First-principles data

MgS (P63mc, #186); WC (remark: without LO-TO splitting); top optical phonon: 396 cm-1; vs measured: MgS (Fm-3m): highest zone-centre phonon = 240 cm⁻¹ (infrared spectroscopy)
GeSi2 (I-4m2), -2% uniaxial strain along [001]; Tersoff (force field) (remark: without LO-TO splitting); top optical phonon: 520 cm-1